Simulation summary

PBE predicts that ordered Hg0.5Zn0.5S [R3m] ((11-20)-plane biaxial strain: -1.6%) has a cell volume per atom of 23.1 Å³/atom. PBEsol gives ferroelectric lithium metatantalate a cell volume per atom of 10.5 Å³/atom. In experiments on it, the volume is 10.56 Å³/atom (diffraction). PBEsol gives HfTiN2 [P4/mmm] a cell volume per atom of 10.5 Å³/atom. PBE gives CsTlBrF2 [Imm2] a cell volume per atom of 29.4 Å³/atom. PBE predicts that Hf2SnSiO8 [I-4m2] has a cell volume per atom of 12.2 Å³/atom. PBEsol+D3 predicts that B2NP [P-4m2] has a cell volume per atom of 8.5 Å³/atom. PBEsol gives BaNi2Sb2O8 [R3] a cell volume per atom of 14.0 Å³/atom. PBE gives In5Bi [R-3m] a cell volume per atom of 33.1 Å³/atom.